Calculated properties

When a neutral S interstitial in Ga4TeSe2S in P3m1 (32-atom cell) is calculated with r2SCAN+D4, the calculated largest gap near EF is 0.805 eV and the calculated HOMO-LUMO energy gap ΔEHL is 0.805 eV.

When a neutral Sn vacancy in Mg2SnSiN4 in I-4 (32-atom cell) is calculated with LDA, the calculated largest gap near EF is 1.295 eV and the calculated HOMO-LUMO energy gap ΔEHL is 0.089 eV.

When Ge on the Ga site in In2GaAlO6 in R3, rhombohedral (1 out of 4) is calculated with revPBE, the calculated largest gap near EF is 1.968 eV and the calculated HOMO-LUMO energy gap ΔEHL is 0.000 eV.

When MoTe4Br in P-1, triclinic is calculated with optB88-vdW, the calculated largest gap near EF is 0.745 eV and the calculated HOMO-LUMO energy gap ΔEHL is 0.745 eV.

We ran r²SCAN on neutral antisite Mg on the Cd sublattice in CdMgO2 in P3m1, trigonal (36-atom simulation cell) and found that its calculated largest gap near EF is 1.390 eV and its calculated HOMO-LUMO energy gap ΔEHL is 1.390 eV.

When a neutral vacant Zn site (site 1 of 2) in CdHg2Zn2Te5 in Imm2, orthorhombic (30-atom simulation cell) is calculated with PBEsol, the calculated largest gap near EF is 0.205 eV and the calculated HOMO-LUMO energy gap ΔEHL is 0.000 eV.

When In2PAs in P-4m2, tetragonal is calculated with HSE06, the calculated largest gap near EF is 0.938 eV and the calculated HOMO-LUMO energy gap ΔEHL is 0.938 eV.

We ran LDA on β-Ge3N4 in P63/m and found that its calculated largest gap near EF is 1.848 eV and its calculated HOMO-LUMO energy gap ΔEHL is 1.848 eV.

We ran HSE06+D3(BJ) on F substituting for O in Gd2O2Se in P-3m1 (25% F) and found that its calculated largest gap near EF is 2.623 eV, its calculated HOMO-LUMO energy gap ΔEHL is 0.208 eV, its M_tot per cell is 27 μ_B and its largest on-site spin moment is 6.841 μ_B. In experiments on Gd2O2Se (P-3m1), the optical gap is 3.6 eV (roughly, at an unstated temperature, on a powder).

When BiSbSe2Br2 in P21/m, monoclinic is calculated with HSE06@PBE, the calculated largest gap near EF is 1.844 eV and the calculated HOMO-LUMO energy gap ΔEHL is 1.844 eV.

When C substituting for N (site 2 of 4) in GeSi2N4 in P21/m (12.5% C) is calculated with HSE06, the calculated largest gap near EF is 1.906 eV, the calculated HOMO-LUMO energy gap ΔEHL is 1.602 eV, the M_tot per cell is 1 μ_B and the largest on-site spin moment is 0.380 μ_B.

When a neutral As vacancy (site 2 of 2) in Al4PSbAs2 in I-4 (32-atom cell) is calculated with HSEsol, the calculated largest gap near EF is 0.566 eV, the calculated HOMO-LUMO energy gap ΔEHL is 0.334 eV, the M_tot per cell is 0.988 μ_B and the largest on-site spin moment is 0.040 μ_B.

We ran AM05 on Ge7SeTe6 in R3, rhombohedral and found that its calculated largest gap near EF is 0.470 eV and its calculated HOMO-LUMO energy gap ΔEHL is 0.470 eV.

We ran PBE0 on Na2La2Si3O10 in I4/mmm, tetragonal and found that its calculated largest gap near EF is 5.188 eV and its calculated HOMO-LUMO energy gap ΔEHL is 5.188 eV.

We ran PBE on Si on the In site in InAlN2 in P3m1, trigonal ((0001) biaxial strain ε∥ = +1.5% (ordered-cell indexing), 1 of 9 sublattice sites) and found that its calculated largest gap near EF is 1.108 eV and its calculated HOMO-LUMO energy gap ΔEHL is 0.000 eV. In experiments on Al0.5In0.5N (alloy, wurtzite, P63mc), the optical gap is 2.56 eV (film, sputtered on sapphire, degenerate n-type 10^20-10^21 cm-3, Burstein-Moss shifted).

We ran HSE06@PBE on a neutral Cd interstitial in CdMg2O3 in I-4m2 (30-atom cell) (remark: doubtful) and found that its calculated largest gap near EF is 1.618 eV.